formula & space group & case & functional & remark & result & experimental value \\
\hline
Nb₃WSe₈ & - & W_Nb⁰ (site 3 of 3) in a sheet, relative to the pure elements, supercell of 36 atoms & DFT (PBEsol) & - & ΔEf 0.93 eV & - \\
orthorhombic CdMg₂O₃ & Cmc2₁ & - & SCAN+rVV10 & doubtful & harmonic average of the effective mass of holes over crystal directions 1.274 m_e & - \\
RbLiBr2 & P4/nmm & (001) surface, 9.6 Å film & hybrid DFT (HSE06) & - & electron affinity 1.42 eV & - \\
Na4H4Cl5F3 & Cm & - & DFT (LDA) & - & computed VBM–CBM gap 4.48 eV & - \\
rhombohedral Mg₂Ti₃AlS₈ & R-3m & Au_Mg, 1-in-4 replacement & vdW-DF-cx & - & average DOS within approximately ±0.4 eV of the Fermi level 0.541 states/eV per atom; spin polarization near the Fermi level 46.84 %; net spin magnetic moment per cell 4.179 μB; maximum site-projected spin moment 0.645 μB & - \\
Mn2CoAl & F-43m & Sb substituting for Co, 1 in 8 & DFT (PBEsol) & doubtful & substitutional energy 3.19 eV & - \\
HgGa2Se2Te2 & C2 & neutral Ar interstitial, 35-atom cell & DFT (r2SCAN) & - & computed max. energy gap near EF 1.063 eV; computed HOMO-LUMO energy gap ΔEHL 1.063 eV & - \\
tetragonal CoNiIn₁₂ & I4/mmm & - & BEEF-vdW & - & average DOS within approximately ±0.4 eV of the Fermi level 0.554 states/eV per atom & - \\
rhombohedral CoCuSn₄ & R-3m & (11-20) slab, t_film = 6.6 Å & r²SCAN+rVV10 & - & surface energy 0.95 J m-2 & - \\
trigonal Sr₂Ag₂PBi & P3m1 & - & PET-OMAD-S (machine-learned potential) & - & incompressibility 45 GPa & - \\
monoclinic HBiSe₂O₆ & Cc & nanosheet, 3L & r²SCAN+D3(BJ) & doubtful & ionisation energy 5.71 eV & - \\
cubic HfAuCuIn & F-43m & (110) slab, t_film = 6.9 Å & DFT (PBEsol) & - & average DOS within approximately ±0.2 eV of the Fermi level 0.714 states/eV per atom & - \\
tetragonal La₆Sn₃O₂ & I4/mmm & (101) slab, t_film = 4.8 Å & r²SCAN+D3(BJ) & - & average DOS within approximately ±0.2 eV of the Fermi level 0.998 states/eV per atom & - \\
rhombohedral InGa₂B₂P₅ & R3m & (11-20) slab, t_film = 5.4 Å & hybrid DFT (HSE06) & doubtful: the cells may differ in a second way, such as a distortion that only some of them made, so their differences needn't come from the stated change & shortest nearest-neighbor distance 1.861 Å & - \\
monoclinic Rb₂CaBr₄ & C2/m & (010) slab, t_film = 10.8 Å & DFT (r2SCAN) & - & surface energy 0.30 J m-2 & - \\
Ag2In2SiSe6 & Cc & neutral Se vacancy (site 3 of 6), 44-atom cell & DFT (PBEsol) & - & computed max. energy gap near EF 0.503 eV; computed HOMO-LUMO energy gap ΔEHL 0.503 eV & undoped Ag2In2SiSe6 (Cc): band gap 1.76 eV (100 K, optical absorption edge) \\
HfZr2S6 & P-31m & - & DFT (LDA) & - & computed VBM–CBM gap 0.77 eV & - \\
Cs2AsBr5 & I4mm & neutral Cs vacancy, 32-atom cell, from the pure elements & LAK & doubtful: it includes the strain energy of another functional's geometry & ΔEf 5.08 eV & - \\
tetragonal MgRu₂Sn₂ & P4/mbm & (100) slab, t_film = 7.4 Å & r²SCAN+SOC & doubtful: it includes the strain energy of another functional's geometry & surface energy 1.85 J m-2 & - \\
FePt3 & I4/mmm & (100) surface, 3.9 Å film & DFT (LDA) & - & WF 5.49 eV & - \\
CsCl-type ScIr & - & (110) slab, t_film = 9.0 Å & r²SCAN+rVV10 & - & WF 4.35 eV & - \\
HfTi3Ni3Si5 & Pm & neutral Si vacancy (next to 2 Hf, 6 Si and 4 Ti), 24-atom cell & DFT (PBEsol) & - & average DOS within approximately ±0.4 eV of the Fermi level 0.726 states/eV per atom & - \\
Sr2AgBi & Fm-3m & (110) surface, 5.6 Å film & TM & doubtful: it includes the strain energy of another functional's geometry & surface energy 0.63 J m-2 & - \\
tetragonal zinc orthotitanate (Zn₂TiO₄) & P4₃22 & Ga_Ti, 1-in-4 replacement & DSH & - & maximum site-projected spin moment 0.205 μB & - \\
hexagonal Co₃NiCu₂ & P-6m2 & (11-20) slab, t_film = 3.7 Å & DFT (PBEsol) & - & WF 4.53 eV & - \\
tetragonal TiTaMoAl & P4mm & - & BLYP & - & average DOS within approximately ±0.4 eV of the Fermi level 0.583 states/eV per atom & - \\
tetragonal barium tetrafluorobromate (BaBr₂F₈) & I-4 & V_Br⁰, relative to the pure elements, supercell of 44 atoms & DFT (r2SCAN) & - & ΔEf 4.99 eV & - \\
hexagonal BaAgSi & P6₃/mmc & (11-20) slab, t_film = 8.7 Å & DFT (r2SCAN) & - & WF 3.17 eV & - \\
L12 Ni3Sn & Pm-3m & Ca substituting for Ni, 16.7% Ca & DFT (r2SCAN) & - & average DOS within approximately ±0.4 eV of the Fermi level 0.741 states/eV per atom & - \\
tetragonal Pd₅SnP & P4/mmm & Ge_Sn, 1-in-4 replacement & DFT (r2SCAN) & - & average DOS within approximately ±0.4 eV of the Fermi level 0.394 states/eV per atom & - \\
tetragonal Hf₄Ir₃Zn & I4/mmm & Hf_Zn⁰, supercell size: 32 atoms & DFT (r2SCAN) & - & average DOS within approximately ±0.4 eV of the Fermi level 0.622 states/eV per atom & - \\
tetragonal CaPt₂AlGe & P4/nmm & (100) slab, t_film = 8.2 Å & rMS-RPBEl & - & average DOS within approximately ±0.2 eV of the Fermi level 0.466 states/eV per atom & - \\